Simulation summary

At the r²SCAN level, NaNiMnO4 in P21/m shows a maximum local magnetic moment of 2.48 Bohr magnetons, a spontaneous magnetization of 0.30 T and a FM stabilisation energy against the most favourable competing order of -49 meV per magnetic atom.

At the r²SCAN+rVV10 level, Ag1 Lu1 O1 Se1 in P4/nmm, No. 129 shows a net magnetic moment μ of 0.0 μB per atom.

According to r²SCAN+rVV10, berndtite (tin disulfide) in P-3m1, No. 164 has a shear modulus of 23 GPa and a Young's modulus of 56 GPa.

At the r²SCAN level, Cu1 La2 O6 Ti1 in P2_1/c, No. 14 shows a maximum spin polarization of the current over all directions of 0.0 %, a maximum altermagnetic splitting ΔE_max of 0.00 eV, an average AM spin splitting of 0.000 eV and an energy of the lowest non-altermagnetic order relative to the lowest altermagnetic order of -6.2 meV per magnetic atom.

At the r²SCAN level, Co1 Ni4 O8 P1 in I-4m2, No. 119 shows an enthalpy of formation of -1.5 eV atom⁻¹.

At the PBE level, Cl1 Lu4 N1 O4 in P-3m1, No. 164 shows a mass per unit volume of 8.95 g/cm^3, a formation energy ΔEcp relative to the most competing phases of 118 meV atom⁻¹ and a cohesive energy of 6.50 eV atom⁻¹.

According to r²SCAN, TaVGe in P4/nmm has a net magnetic moment μ of 0.0 μB per atom.

At the PBE level, Cs6 Pr4 Te9 in P2/m, No. 10 (remark: 4f moments left out) shows a net magnetic moment μ of 0.0 μB per atom.

At the r²SCAN+rVV10 level, Hf2NF2 in P-3m1 shows an enthalpy of formation of -2.5 eV atom⁻¹.

According to HSE06, α-rubidium tetrafluoroaluminate in P4/mbm, No. 127 has a computed band gap Eg of 9.3 eV.

According to r²SCAN+rVV10, CsSnBr2Cl in Pnma has an enthalpy of formation of -1.5 eV atom⁻¹.

At the r²SCAN level, CoO2 (cobalt dioxide) in Pnma, No. 62 shows a net magnetic moment μ of 0.0 μB per atom.

At the r²SCAN+rVV10 level, Ag1 Cl2 Rb1 in P4/nmm, No. 129 shows a mass per unit volume of 3.81 g/cm^3, a formation energy ΔEcp relative to the most competing phases of 34 meV atom⁻¹ and a cohesive energy of 3.11 eV atom⁻¹.

According to r²SCAN, Au4 Ga4 Sr1 in I422, No. 97 has a net magnetic moment μ of 0.0 μB per atom.

According to r²SCAN, Gd4O5Se in P-3m1 has a mass per unit volume of 8.17 g/cm^3, a formation energy ΔEcp relative to the most competing phases of 27 meV atom⁻¹ and a cohesive energy of 6.78 eV atom⁻¹.

According to r²SCAN+U, Cs1 F6 Mo1 in P-1, No. 2 has an enthalpy of formation of -2.9 eV atom⁻¹. When Cs1 F6 Mo1 (R-3) is measured, the formation enthalpy is -2117 kJ/mol (298 K, alkaline hypochlorite hydrolysis calorimetry).